crystal; symmetry; case; method; mean atomic volume [Å³ per atom]; measured
InGaAl2P4; R3m; +0.75% biaxial strain in the (10-10) plane; DFT (PBEsol); 21.8; -
ZrCrCN; P4/mmm; -; DFT (PBEsol); 10.6; -
Ti; Im-3m; -; CHGNet 0.3.0 (machine-learned potential); 17.5; volume = 17.68 Å³/atom (298 K, diffraction)
hexagonal molybdenum phosphide; -; biaxial ε∥ = -1%, (10-10) plane; DFT (PBE); 14.4; unstrained MoP (P-6m2): volume = 14.35 Å³/atom (diffraction)